Computed values

- Mg2SrBa3S6 (No. 8): GGA-PBEsol calculated direct band gap 2.256 eV
- ordered Sn0.125Si0.875 (No. 38): r²SCAN calculated direct band gap 0.521 eV
- V2ZnO6 (No. 38), pressure: 4 GPa: HSE06 calculated direct band gap 3.288 eV; vs experimental value: V2ZnO6 (C2/m) at ambient pressure: smallest direct gap 2.6 eV (powder, diffuse reflectance)
- Lu2MgO4 (No. 74): GGA-PBEsol calculated direct band gap 3.499 eV
- LaCaPTe (No. 160): HSE06 calculated direct band gap 2.101 eV
- CdBeZn2S4 (P3m1), +2.25% shear strain between [1-100] and [0001]: HSE06 calculated direct band gap 2.942 eV
- CuBiS2 (Pnma): TASK calculated direct band gap 1.134 eV; vs experimental value: band gap 1.65 eV
- AuSr2As (No. 225): RS-DDH calculated direct band gap 0.960 eV